| Formula | Symmetry | System | Functional | Remark | Volume [Å³ per atom] | observed |
|---|---|---|---|---|---|---|
| Fe2Mn | C2/m | +1.5% uniaxial strain along [010] | MEAM (force field) | doubtful | 12.0 | - |
| TaNi2B4 | Immm, orthorhombic | at p = 1.5 GPa | DFT-PBEsol | - | 8.4 | - |
| InF3 | R-3c, rhombohedral | under biaxial strain of -1.5% in the (0001) plane | optB88-vdW | - | 14.2 | unstrained InF3 (R-3c): volume = 15.19 Å³/atom (diffraction) |
| Cs2NaZnF6 | Fm-3m, cubic | - | WC | - | 16.4 | - |
| SrNiPdSi | P-6m2 | - | SevenNet-0 (machine-learned potential) | - | 20.1 | - |
| In3GaS4 | Cm, monoclinic | under biaxial strain of +1% in the (100) plane | rev-vdW-DF2 | - | 25.8 | - |
| CuGaC4N4 | P-43m, cubic | - | LAK | - | 20.2 | - |
| Hf2Pt2S3Se5 | P3m1, trigonal | at p = 8 GPa | rev-vdW-DF2 | - | 19.3 | - |
| Ti5Ga2C3 | R-3m, rhombohedral | - | MACE-MPA-0 (machine-learned potential) | - | 13.0 | - |
| Ta2In | I4/mmm, tetragonal | - | MS-B86bl | - | 19.0 | - |
| TiPt8 | I4/mmm | - | r2SCAN-L | - | 15.5 | volume = 14.96 Å³/atom (diffraction) |
| Cu3Ag2In | C2 | - | optPBE-vdW | - | 15.9 | - |
| Ca3STe2 | P-3m1, trigonal | - | DFT-PBEsol | - | 28.0 | - |
| Ti2FeCo2 | Immm, orthorhombic | -1% [001] uniaxial strain | SevenNet-l3i5 (machine-learned potential) | - | 13.5 | - |
| Fe2CoNi4 | Imm2, orthorhombic | - | MACE-MPA-0 (machine-learned potential) | - | 11.2 | - |
| YCuZnAl2 | I4mm, tetragonal | - | PET-OMat-S (machine-learned potential) | - | 18.0 | - |